formula	space group	measured	method	formation energy [eV per atom]
Li2MgSi	Fm-3m	-	r2SCAN meta-GGA	-0.2
famatinite Cu3SbS4	I-42m	formation enthalpy -0.321 eV/atom (powder, 298 K, EMF)	r²SCAN+rVV10	-0.3
Cu2O2S	I-4	-	r²SCAN+D4	-0.7
BeRbS3Y	Cmcm	-	r²SCAN+rVV10	-1.8
AsFeTa	F-43m	-	r2SCAN meta-GGA	-0.4
Al2Th	P63/mmc	Al2Th (P6/mmm): formation enthalpy -140 kJ/mol (298 K, direct synthesis calorimetry)	r2SCAN meta-GGA	-0.5
LiVWO6	R3	-	r²SCAN+rVV10	-2.4
F3O5Sb3	P1	-	r²SCAN+D4	-1.8